Computed values

Pd$_{2}$SrGe$_{2}$ (space group I4/mmm, tetragonal)
functional: PBEsol
bulk modulus: 86 GPa

TiC (space group Fm$\bar{3}$m, cubic), with the lattice vectors of ZrC
functional: PET-MAD-S 1.6 (machine-learned potential)
bulk modulus: 107 GPa
expt.: unstrained TiC (NaCl structure, Fm-3m): bulk modulus 242 GPa (from elastic constants)

InNaS$_{2}$ (space group C2/m, monoclinic)
functional: PET-OMAD-S (machine-learned potential)
bulk modulus: 48 GPa

AgCuSn2 (space group P-3m1)
functional: SevenNet-0 (machine-learned potential)
bulk modulus: 63 GPa

half-Heusler SnPdHf (space group F$\bar{4}$3m, cubic)
functional: PET-OMAD-S (machine-learned potential)
bulk modulus: 136 GPa

alpha-Ti
functional: PBEsol
bulk modulus: 118 GPa
expt.: bulk modulus 109.4 GPa (isothermal, piston-cylinder compression)

Ga$_{3}$BP$_{4}$ (space group P$\bar{4}$3m, cubic)
functional: PBEsol
bulk modulus: 99 GPa

GaCo$_{2}$Nb (space group P4/mmm, tetragonal)
functional: PBEsol
bulk modulus: 216 GPa

D019 AlTi$_{3}$, at 1.5 GPa
functional: PBEsol
bulk modulus: 127 GPa
expt.: AlTi3 (P63/mmc) at ambient pressure: bulk modulus 113 GPa

La2S3 (space group P-3m1)
functional: PET-OMAD-S (machine-learned potential)
bulk modulus: 55 GPa

Sr$_{3}$BaCl$_{8}$ (space group Pm$\bar{3}$m, cubic)
functional: PBEsol
bulk modulus: 37 GPa

VZrN$_{2}$ (space group R$\bar{3}$m, rhombohedral)
functional: PET-OMAD-S (machine-learned potential)
bulk modulus: 271 GPa

CoCuAl3 (space group P3m1)
functional: PBEsol
bulk modulus: 133 GPa

hcp Y (space group P63/mmc)
functional: PBEsol
bulk modulus: 42 GPa
expt.: bulk modulus 41.2 GPa (CRC Handbook value)

cubic BaSnO3 (space group Pm-3m), at 20 GPa
functional: PBEsol
bulk modulus: 244 GPa
expt.: BaSnO3 (cubic perovskite, Pm-3m): bulk modulus 178 GPa (powder, high-pressure x-ray diffraction)

NbAlCO (space group P3m1, trigonal)
functional: MACE-MPA-0 (machine-learned potential)
bulk modulus: 158 GPa

CdPd$_{2}$Ca$_{2}$ (space group Immm, orthorhombic)
functional: PBEsol
bulk modulus: 68 GPa

zinc-blende GaP (space group F-43m)
functional: PBEsol
bulk modulus: 85 GPa
expt.: bulk modulus 88.7 GPa (zincblende)

Al$_{2}$CuIr (space group P4/mmm, tetragonal)
functional: PBEsol
bulk modulus: 181 GPa

Cd$_{2}$CaAs$_{2}$ (space group P$\bar{3}$m1, trigonal)
functional: PET-OMAD-S (machine-learned potential)
bulk modulus: 54 GPa

wurtzite ZnO (space group P63mc), -0.5% biaxial strain in the (0001) plane
functional: PBEsol
bulk modulus: 150 GPa
expt.: unstrained ZnO (P63mc): bulk modulus 144 GPa

cubic Mg$_{2}$Ge
functional: PET-OMAD-S (machine-learned potential)
bulk modulus: 49 GPa
expt.: bulk modulus 54.6 GPa (Voigt average from measured stiffnesses)

VZr$_{2}$CN$_{2}$ (space group P$\bar{3}$m1, trigonal)
functional: PBEsol
remark: doubtful
bulk modulus: 270 GPa

face-centered cubic Hf
functional: PBE
bulk modulus: 103 GPa
expt.: Hf (P63/mmc): bulk modulus 109 GPa

rhombohedral Sb (space group R-3m), at 1 GPa
functional: PBEsol
bulk modulus: 50 GPa
expt.: Sb (R-3m) at ambient pressure: bulk modulus 38.3 GPa (298 K, isothermal)

ferroelectric LiNbO3 (space group R3c), at 4 GPa
functional: PBEsol
bulk modulus: 135 GPa
expt.: LiNbO3 (R3c) at ambient pressure: bulk modulus 112 GPa

CsLi3F4 (space group Pm-3m)
functional: PET-OMAD-S (machine-learned potential)
bulk modulus: 39 GPa

WNb (space group Pm$\bar{3}$m, cubic)
functional: PBEsol
bulk modulus: 252 GPa

epsilon-TiH2 (space group I4/mmm)
functional: r²SCAN
bulk modulus: 149 GPa
expt.: bulk modulus 142 GPa (powder, synchrotron X-ray diffraction to 90 GPa)

HfNbTiN3 (space group I4mm)
functional: PET-OMat-S (machine-learned potential)
bulk modulus: 260 GPa

Al$_{2}$AuCo (space group Fm$\bar{3}$m, cubic)
functional: r²SCAN
bulk modulus: 168 GPa

AlSb, at 8 GPa
functional: PBEsol
bulk modulus: 86 GPa
expt.: AlSb (F-43m) at ambient pressure: bulk modulus 59.2 GPa (298 K, adiabatic)